Computed values

Ba3SeO6 (R-3), Sr substituting for Ba (6-fold site), 1 in 9 | PBEsol+D3(BJ) | calculated max. energy gap near EF 2.765 eV | calculated HOMO-LUMO gap 2.765 eV
akimotoite (magnesium metasilicate) | r²SCAN+rVV10 | calculated max. energy gap near EF 7.119 eV | calculated HOMO-LUMO gap 7.119 eV [measured: MgSiO3 (enstatite, Pbca): band gap = 8.8 eV (300 K, normal-incidence specular reflectance)]
Cs₃GeF₇ (No. 127), K at the Cs position (10-fold site), 16.7% K doping | LDA | calculated max. energy gap near EF 4.516 eV | calculated HOMO-LUMO gap 4.516 eV
YInAl₄N₆ (No. 8), Sc at the Al position (site 1 of 2), 1 in every 12 substituted | HSE06 | calculated max. energy gap near EF 3.541 eV | calculated HOMO-LUMO gap 3.541 eV
M-gadolinium orthotantalate | CAM-B3LYP | calculated max. energy gap near EF 8.810 eV | calculated HOMO-LUMO gap 8.810 eV | maximum atom-resolved spin moment 6.936 μ_B
Ca3SnF2 (Cmcm) | HSE06 | calculated max. energy gap near EF 1.455 eV | calculated HOMO-LUMO gap 1.455 eV
K2TlInO4 (P2/m) | AM05 | calculated max. energy gap near EF 1.314 eV | calculated HOMO-LUMO gap 1.314 eV
InGa₇P₂As₆ (No. 35), Bi at the As position (site 3 of 3), 1 in every 12 substituted | HSE06 | calculated max. energy gap near EF 1.085 eV | calculated HOMO-LUMO gap 1.085 eV
SrBi₂O₆ (No. 162), Ru at the Bi position, 25% Ru doping | evGW0@r²SCAN | calculated max. energy gap near EF 1.581 eV | calculated HOMO-LUMO gap 1.581 eV [measured: undoped SrBi2O6 (P-31m): optical gap = 2.0 eV (diffuse reflectance)]
Ag2TeS3 (Cc) | r²SCAN | calculated max. energy gap near EF 1.572 eV | calculated HOMO-LUMO gap 1.572 eV
CaLa₂RuO₆ (No. 14) | LDA | calculated max. energy gap near EF 1.571 eV | calculated HOMO-LUMO gap 0.000 eV
MgAg₂SiS₄ (No. 121), Bi at the Si position, 1 in every 4 substituted | HSE06 | calculated max. energy gap near EF 1.649 eV | calculated HOMO-LUMO gap 0.000 eV
In₄Ga₄P₇As (No. 1), neutral vacant P site (site 3 of 7), simulation box of 32 atoms | HSE06 | calculated max. energy gap near EF 0.880 eV | calculated HOMO-LUMO gap 0.000 eV
Hg₄ZnSe₂Te₃ (No. 44), neutral Se interstitial, simulation box of 30 atoms | HSE06 | calculated max. energy gap near EF 0.323 eV | calculated HOMO-LUMO gap 0.323 eV
ScGa₂AlN₄ (No. 65), Ge at the Ga position, 1 in every 8 substituted | HSE06 | calculated max. energy gap near EF 0.929 eV | calculated HOMO-LUMO gap 0.000 eV
PbTi3O7 (P21/m), Sc substituting for Ti (site 3 of 3), 1 in 12 | r²SCAN+rVV10 (remark: doubtful: the moment doesn't fit the electron count, so bands are partly filled on this k-mesh) | calculated max. energy gap near EF 2.172 eV | calculated HOMO-LUMO gap 0.000 eV
huanzalaite (magnesium wolframate) | HSE06 | calculated max. energy gap near EF 4.954 eV | calculated HOMO-LUMO gap 4.954 eV [measured: optical gap = 4.17 eV (at an unstated temperature, by ultraviolet–visible spectroscopy, on a sample made by solid-state reaction)]
MgSnSb2 (I-42d), Si substituting for Sn, 1 in 10 | HSE06 | calculated max. energy gap near EF 1.109 eV | calculated HOMO-LUMO gap 1.109 eV
Mg₃SnSe₄ (No. 121) | DD-r²SCANH | calculated max. energy gap near EF 2.142 eV | calculated HOMO-LUMO gap 2.142 eV
hexagonal perovskite barium nickel trioxide | DD-RSH-CAM | calculated max. energy gap near EF 4.041 eV | calculated HOMO-LUMO gap 4.041 eV
LuBi₃O₆ (No. 148) | r²SCAN+D4 | calculated max. energy gap near EF 2.740 eV | calculated HOMO-LUMO gap 2.740 eV
MgCd₄Se₂Te₃ (No. 8), neutral Te-on-Cd antisite defect (site 4 of 4), simulation box of 30 atoms | DD-r²SCANH | calculated max. energy gap near EF 1.672 eV | calculated HOMO-LUMO gap 1.672 eV
potassium tetrafluoropalladate(II) (No. 123) | r²SCAN+D3(BJ) (remark: doubtful) | calculated max. energy gap near EF 2.164 eV
YScN₂ (No. 25), neutral vacant Sc site (site 2 of 4), simulation box of 32 atoms | r²SCAN (remark: doubtful: the moment doesn't fit the electron count, so bands are partly filled on this k-mesh) | calculated max. energy gap near EF 0.525 eV | calculated HOMO-LUMO gap 0.000 eV